compound	symmetry	system	functional	remark	result	expt.
LiAgGeS3	P21	-	r²SCAN+D3(BJ)	-	CBM effective mass 0.38 mₑ	-
AgMnO2	P63/mmc	fixed AgCoO2 cell	DFT-PBE	-	N(E) within ~0.4 eV of E_F 0.554 states/eV per atom; spin polarisation in the vicinity of the Fermi level -64.52 %; largest single-site spin moment (m_max) 2.167 μB	-
ordered Sn0.125Si0.875C	Cm	external pressure of 3 GPa	DFT (r2SCAN)	-	first-shell Sn bond distance (max.) 2.124 Å; relative volume change -1.367 %	-
NbO2	I41/amd	+3% biaxial strain in the (001) plane	DFT-PBEsol	-	strain along the (001) plane normal -0.932 %	-
Mn2Co5Pt	P4/mmm	-	PET-OMat-S (machine-learned potential)	-	modulus of rigidity (Hill average) 118.7 GPa; E_VRH 284.4 GPa; elastic stiffness constant C11 368.9 GPa; elastic stiffness constant C12 26.44 GPa; elastic stiffness constant C13 101.7 GPa; elastic stiffness constant C33 225.7 GPa	-
Sn3SiGe2	Imm2	under biaxial strain of -2% in the (001) plane	DFT-PBEsol	-	ΔE vs. the undeformed cell 6.766 meV atom⁻¹; mean in-plane normal stress in the tension-positive convention -1.880 GPa	-
HfZrC2	P4/nmm	-	SevenNet-l3i5 (machine-learned potential)	-	enthalpy of formation -0.9 eV/atom	-
ordered Cd0.5Zn0.5S	Cm	-	DFT-PBEsol	-	volume 22 Å3/atom	-
In2Cu	I4/mcm	at 20 GPa	MACE-MPA-0 (machine-learned potential)	-	volume 17 Å3/atom	-
HfNb3O8	R-3m	-	DFT (r2SCAN)	-	calculated E_g 0.0 eV	-
double perovskite Cs2AgInF6	-	+1.5% [001] uniaxial strain	DFT-PBE	doubtful	hole effective mass (harmonic mean over directions) 1.905 mₑ	-
ordered CsPbCl1.5Br1.5	Pmmm	uniaxial [010] strain of +2.4%, laterally clamped	HSE06@PBE	-	calculated minimum direct band gap 2.097 eV	unstrained CsPbCl1.5Br1.5 (alloy, Pnma): band gap 2.72 eV
Ru5Ir	R32	-	MACE-MPA-0 (machine-learned potential)	-	volume 14 Å3/atom	-
ordered InCl0.5Br0.5	R-3m	-	WC	-	enthalpy of formation -0.8 eV/atom	-
Rb2SbNbO6	Fm-3m	-	PET-OMAD-S (machine-learned potential)	without LO-TO splitting	highest optical phonon frequency at Γ 775 cm⁻¹	-
GeBiSbTe4	-	freestanding sheet, +1% in-plane uniaxial strain perpendicular to the shortest lattice vector	DFT-PBE	-	calculated E_g 0.3 eV	-
ordered Ba0.5Sr0.5TiO3	P4/mmm	-	r²SCAN+rVV10	-	calculated E_g 2.2 eV	Ba0.5Sr0.5TiO3 (alloy, Pm-3m): optical gap 3.2 eV (film, spin-coated at 8000 rpm on Si, annealed at 850 C, Tauc plot from reflectance)
Mg2SnGeO6	R3	-	MACE-MPA-0 (machine-learned potential)	-	volume 11 Å3/atom	-
Cu3PSb	P-6m2	external pressure of 5 GPa	DFT-PBEsol	doubtful: the k-mesh, or the interpolation on it, may be too coarse	N(E) within ~0.2 eV of E_F 0.603 states/eV per atom	-
ordered SnS0.5Se0.5	Pmn21	-	DFT (LDA)	doubtful: it includes the strain energy of another functional's geometry	enthalpy of formation -0.4 eV/atom	-
ordered SrTi0.5Hf0.5O3	I4/m	-	revPBE	doubtful	hole effective mass (harmonic mean over directions) 1.987 mₑ	-
WSe2	-	freestanding sheet	PET-OMAD-S (machine-learned potential)	without LO-TO splitting	highest optical phonon frequency at Γ 306 cm⁻¹	-
EuB2C	Pbam	-	PBE+U	-	enthalpy of formation -0.2 eV/atom	-
Na3VO4	I-42m	external pressure of 4 GPa	DFT-PBE	-	unit-cell edge length a 4.944 Å; lattice constant c 9.361 Å; density 2.669 g cm⁻³; average nearest-neighbor distance ⟨d_NN⟩ 1.925 Å; ⟨d_NN⟩ (Na site, 4-fold coordination) 2.258 Å	Na3VO4 (cubic) at ambient pressure: density 2.722 g/cm³
VPtSe2Te2	P2/m	-	DFT (LDA)	-	N(E) within ~0.2 eV of E_F 0.627 states/eV per atom; spin polarisation in the vicinity of the Fermi level 45.42 %; largest single-site spin moment (m_max) 1.312 μB	-
β-Ga2O3	C2/m	-	DFT-PBEsol	without LO-TO splitting	highest optical phonon frequency at Γ 733 cm⁻¹	highest zone-centre phonon 767.3 cm⁻¹ (beta, monoclinic, 293 K, polarized micro-Raman)
ordered Cs0.5K0.5Cr2As2	C2/m	external pressure of 3 GPa	DFT-PBE	-	volume 20 Å3/atom	-
ordered ZnS0.75Se0.25	P3m1	+1.5% equibiaxial strain in (0001), other strain components zero	PET-OMAD-S (machine-learned potential)	-	ΔE vs. the undeformed cell 4.691 meV atom⁻¹; mean in-plane normal stress in the tension-positive convention 2.429 GPa	-
SrPdZnGe2	I-4m2	-1.5% [100] uniaxial strain	PET-OMat-S (machine-learned potential)	-	volume 20 Å3/atom	-
PbGe5	C2/m	-	WC	-	volume 26 Å3/atom	-
CoNi2Cu4	Imm2	+2.25% uniaxial strain along [010], other dimensions held	EAM (force field)	-	ΔE vs. the undeformed cell 3.168 meV atom⁻¹; σ_uniaxial (tensile > 0) 3.738 GPa	-
ordered Zr0.25Ti0.75O2	Cm	uniaxial [100] strain of +3%, laterally clamped	DFT-PBEsol	-	ΔE vs. the undeformed cell 6.153 meV atom⁻¹; σ_uniaxial (tensile > 0) 5.808 GPa	-